First-principles data

crystal	space group	experiment	theory	volume [Å³/atom]
AsNiPt	P-62m	-	DFT-r2SCAN	14.1
CdH2O2	P31m	CdH2O2 (Cm): volume = 9.85 Å³/atom (diffraction)	r2SCAN+D4	10.0
FeGa2Se4	I-4	-	r2SCAN+rVV10	23.9
chalcopyrite CdP2Sn	I-42d	-	r2SCANh	25.4
F6Fe2Li	P4_2nm	volume = 11.34 Å³/atom (diffraction)	r2SCAN+U	11.2
Nb2SSe3	R3m	-	optB86b-vdW	21.1
CsTaO3	R3m	-	DFT-r2SCAN	14.8
GeSnTe2	R3m	-	r2SCAN+rVV10	29.5
Bi3BrSe4	C2/m	-	r2SCAN+rVV10	28.8
CrNiP8	P-31c	-	DFT-PBE	14.1
Cu2NaP	R-3m	-	DFT-HSE06	22.8
Na2Bi2Ga2O7	P-3	-	DFT-r2SCAN	15.8